DFT results

AlN (P6₃/mmc, No. 194), under uniaxial strain of +0.75% in the [112̄0] direction by GGA-PBEsol (remark: without LO-TO splitting) → highest-frequency Γ mode without LO–TO splitting 783 cm^-1; vs experimental value: AlN (F-43m): highest zone-centre phonon 646 cm⁻¹ (film, infrared spectroscopic ellipsometry)
LaGa₃ (Pm3̄m, No. 221) by MACE-MPA-0 (machine-learned potential) (remark: without LO-TO splitting) → highest-frequency Γ mode without LO–TO splitting 160 cm^-1
rhombohedral Sb, +1.2% (0001) biaxial strain by GGA-PBEsol (remark: without LO-TO splitting) → highest-frequency Γ mode without LO–TO splitting 133 cm^-1; vs experimental value: unstrained Sb (A7 (Sb-I), R-3m): highest zone-centre phonon 149.8 cm⁻¹ (300 K, Raman spectroscopy)
Pb₄Sn₂Bi₂O₁₃ (Imm2, No. 44) by SevenNet-l3i5 (machine-learned potential) (remark: without LO-TO splitting) → highest-frequency Γ mode without LO–TO splitting 668 cm^-1
RuNi₃Ge₂Si₂ (Pm, No. 6) by MACE-MPA-0 (machine-learned potential) (remark: without LO-TO splitting) → highest-frequency Γ mode without LO–TO splitting 372 cm^-1
HfZr (P6̄m2, No. 187) by SevenNet-l3i5 (machine-learned potential) (remark: without LO-TO splitting) → highest-frequency Γ mode without LO–TO splitting 102 cm^-1
Ti2Pt3S2Se8 (P-3m1) by GFN1-xTB (tight binding) (remark: without LO-TO splitting) → highest-frequency Γ mode without LO–TO splitting 257 cm^-1
fluorite-type NiSi₂, (111) biaxial strain, ε∥ = +2%, ε⊥ = 0 by SevenNet-l3i5 (machine-learned potential) (remark: without LO-TO splitting) → highest-frequency Γ mode without LO–TO splitting 255 cm^-1
P, isolated sheet, biaxially strained in plane by +0.8% by vdW-DF-C09 (remark: without LO-TO splitting) → highest-frequency Γ mode without LO–TO splitting 456 cm^-1
Cs₂SnPbI₆ (P4/mmm, No. 123) by PET-MAD-S 1.6 (machine-learned potential) (remark: without LO-TO splitting) → highest-frequency Γ mode without LO–TO splitting 123 cm^-1
FeB-type TiSi, under uniaxial strain of +2% in the [001] direction by PET-OMat-S (machine-learned potential) (remark: without LO-TO splitting) → highest-frequency Γ mode without LO–TO splitting 437 cm^-1
SnZrO₃ (R3m, No. 160), +0.5% (0001) biaxial strain by r²SCAN (remark: without LO-TO splitting) → highest-frequency Γ mode without LO–TO splitting 577 cm^-1
cassiterite (SnO₂), +2% (110) biaxial strain by GGA-PBEsol (remark: without LO-TO splitting) → highest-frequency Γ mode without LO–TO splitting 708 cm^-1; vs experimental value: unstrained SnO2 (rutile, P42/mnm): highest zone-centre phonon 776 cm⁻¹ (B2g Raman)
Mn₂OSe (R3̄m, No. 166) by PET-OMat-S (machine-learned potential) (remark: without LO-TO splitting) → highest-frequency Γ mode without LO–TO splitting 288 cm^-1
CuAlC₂O₆ (R3̄, No. 148), -0.75% (0001) biaxial strain by MACE-MPA-0 (machine-learned potential) (remark: without LO-TO splitting) → highest-frequency Γ mode without LO–TO splitting 1363 cm^-1
PbZrO₃ (Amm2, No. 38) by GGA-PBEsol (remark: without LO-TO splitting) → highest-frequency Γ mode without LO–TO splitting 554 cm^-1
AgAlSSe (R3m, No. 160), (0001) biaxial strain, ε∥ = +3%, ε⊥ = 0 by revPBE+D3(BJ) (remark: without LO-TO splitting) → highest-frequency Γ mode without LO–TO splitting 522 cm^-1
Mg₄SnSiO₈ (P3m1, No. 156) by SevenNet-l3i5 (machine-learned potential) (remark: without LO-TO splitting) → highest-frequency Γ mode without LO–TO splitting 864 cm^-1
R8 Ge by Tersoff (force field) (remark: without LO-TO splitting) → highest-frequency Γ mode without LO–TO splitting 287 cm^-1; vs experimental value: Ge (diamond, Fd-3m): highest zone-centre phonon 300.6 cm⁻¹ (Raman)
TaNbRu₆ (P4/mmm, No. 123) by PET-OMAD-S (machine-learned potential) (remark: without LO-TO splitting) → highest-frequency Γ mode without LO–TO splitting 217 cm^-1
ThSbTe (P4/nmm, No. 129) by r²SCAN (remark: without LO-TO splitting) → highest-frequency Γ mode without LO–TO splitting 148 cm^-1
GaAs (P6₃/mmc, No. 194), using the AlAs cell parameters by PBE+D3(BJ) (remark: without LO-TO splitting) → highest-frequency Γ mode without LO–TO splitting 218 cm^-1; vs experimental value: unstrained GaAs (F-43m): highest zone-centre phonon 268.2 cm⁻¹ (far-infrared ellipsometry)
Cs₂AuInBr₆ (Fm3̄m, No. 225), using the Rb₂AuInBr₆ cell parameters by PET-OMAD-S (machine-learned potential) (remark: without LO-TO splitting) → highest-frequency Γ mode without LO–TO splitting 169 cm^-1
PtAsF, sheet, +0.75% uniaxial strain in its plane, at right angles to a shortest lattice vector by PET-OMat-S (machine-learned potential) (remark: without LO-TO splitting) → highest-frequency Γ mode without LO–TO splitting 315 cm^-1